Calculated properties

Calculations on ordered Tc$_{3}$Ge$_{0.5}$Si$_{0.5}$ (P4/mmm) with DFT (PBEsol) yield a net magnetic moment μ of 0.00 μB/atom.

With HSE06 hybrid DFT, we obtain for silicon phosphide (SiP) (C2/m) a calculated E$_{g}$ (direct) of 0.87 eV, a density of 2.17 g cm⁻³ and a formation energy ΔE$_{cp}$ relative to the most competing phases of 48 meV atom⁻¹. In experiments on SiP (Cmc21), the band gap is 1.71 eV and the density is 2.4 g/cm³ (powder).

Calculations on cubic perovskite BaMoO3 (Pm-3m) with r2SCAN meta-GGA yield a rigidity modulus of 96 GPa and a tensile modulus of 245 GPa. In experiments on it, the shear modulus is 94 GPa (cubic perovskite).

With HSEsol, we obtain for rock-salt GeSe (Fm-3m) a calculated energy band gap of 0.00 eV. As measured, GeSe (orthorhombic distorted rocksalt, Pnma) has a band gap of 1.1 eV.

With r2SCAN meta-GGA, we obtain for Cu$_{5}$HgSe$_{4}$Sn$_{2}$Te$_{4}$ (P$\bar{4}$2m) an α²F-weighted log-average phonon energy from r2SCAN of 8.6 meV and a λ⟨ω²⟩ of 22 meV².

With r2SCAN meta-GGA, we obtain for Cu$_{32}$GaGe$_{3}$Li$_{16}$Si$_{12}$ (I4mm) a net magnetic moment μ of 0.00 μB/atom.

Calculations on Li2HfTaIrPtGa2 (R3m) with HSE06 hybrid DFT yield a ΔE$_{f}$ of -0.83 eV atom⁻¹.

Calculations on the (112) face of lutetium borate (LuBO$_{3}$) (Imma) with r2SCAN meta-GGA yield an ionization potential of 5.31 eV.

With DD-r2SCANH with spin-orbit coupling, we obtain for Ba3Hf2O7 (I4/mmm) a DD-r2SCANH minimum direct gap minus fundamental gap of 0.05 eV.

Calculations on famatinite-type In$_{0.25}$Ga$_{0.75}$N (temperature: 300) with Boltzmann equation in r2SCAN yield a r2SCAN direction-averaged lattice thermal conductivity κ$_{L}$ at room temperature of 84.2 W m⁻¹ K⁻¹, a lattice thermal conductivity along the least conductive direction at room temperature (BTE, r2SCAN) of 81.87 W m⁻¹ K⁻¹, a κ$_{L}$ anisotropy (max/min) at room temperature from the r²SCAN phonon BTE of 1.04, a ⟨Γ/ω⟩ (phonon BTE, r2SCAN, 300 K) of 0.20 % and a proportion of κ$_{L}$ due to wave-like phonon tunnelling at room temperature (Boltzmann equation, r2SCAN) of 0.00 %. As measured, In0.25Ga0.75N (alloy, P63mc) has a thermal conductivity of 2.8 W/(m K) (film, 608 nm, 295 K, time-domain thermoreflectance).

With Boltzmann equation in r2SCAN, we obtain for niobium dioxide (NbO$_{2}$) (P2$_{1}$/c) (temperature: 300) a direction-averaged lattice contribution to the thermal conductivity at room temperature from Boltzmann transport theory at the r2SCAN level of 9.19 W m⁻¹ K⁻¹, a lattice thermal conductivity along the least conductive direction at room temperature (BTE, r2SCAN) of 7.94 W m⁻¹ K⁻¹, a κ$_{L}$ anisotropy (max/min) at room temperature from the r²SCAN phonon BTE of 1.41, a ⟨Γ/ω⟩ (phonon BTE, r2SCAN, 300 K) of 1.87 % and a proportion of κ$_{L}$ due to wave-like phonon tunnelling at room temperature (Boltzmann equation, r2SCAN) of 4.86 %. In the lab, NbO2 (I41/a) shows a thermal conductivity of 2.9 W/(m K) (film, 52 nm, along c, 295 K, time-domain thermoreflectance).

Calculations on AgBeCdInTe$_{4}$ (I$\bar{4}$) with r2SCAN meta-GGA yield a V/N of 31.0 Å³ per atom.

With r2SCAN meta-GGA, we obtain for O$_{8}$P$_{2}$Ra$_{3}$ (R$\bar{3}$m) a net magnetic moment μ of 0.00 μB/atom.

With HSE06 hybrid DFT, we obtain for SrPtO3 (Cmcm) a V/N of 12.3 Å³ per atom.

Calculations on CoBe4Si (F-43m) with r2SCAN meta-GGA yield a ΔE$_{f}$ of -0.15 eV atom⁻¹.

Calculations on the BReTa(100) surface (Pmma) with r2SCAN meta-GGA yield an electron work function of 4.73 eV.

Calculations on Be$_{2}$H$_{6}$Mg (P$\bar{3}$1m) with r2SCAN meta-GGA yield a net magnetic moment μ of 0.00 μB/atom.

Calculations on Zr2O (P-3m1) with isotropic Eliashberg theory in r2SCAN yield a superconducting transition temperature from isotropic Eliashberg theory of 0.2 K.

With r2SCAN meta-GGA, we obtain for AlGeTc (P4/mmm) a net magnetic moment μ of 0.00 μB/atom.

Calculations on the CaSn$_{4}$Te$_{5}$(110) surface (I4/m) with r2SCAN+rVV10 yield a γ$_{surf}$ of 0.39 J/m².

With r2SCAN meta-GGA, we obtain for the perovskite sodium magnesium hydride(001) surface a γ$_{surf}$ of 0.56 J/m².

Calculations on Na$_{3}$O$_{7}$W$_{2}$ (P4$_{2}$/mnm) with r2SCAN+rVV10 yield a reflectance difference between polarizations at 633 nm of 14 points.

Calculations on YSiAsO6 (P312) with r2SCAN meta-GGA yield a density of 4.97 g cm⁻³, a formation energy ΔE$_{cp}$ relative to the most competing phases of 85 meV atom⁻¹ and an atomization energy per atom of 5.86 eV atom⁻¹.

Calculations on gold monoselenide (AuSe) (P2$_{1}$/c) with r2SCAN+D4 yield a V/N of 22.6 Å³ per atom. As measured, AuSe (C2/m) has a volume of 23.11 Å³/atom (diffraction).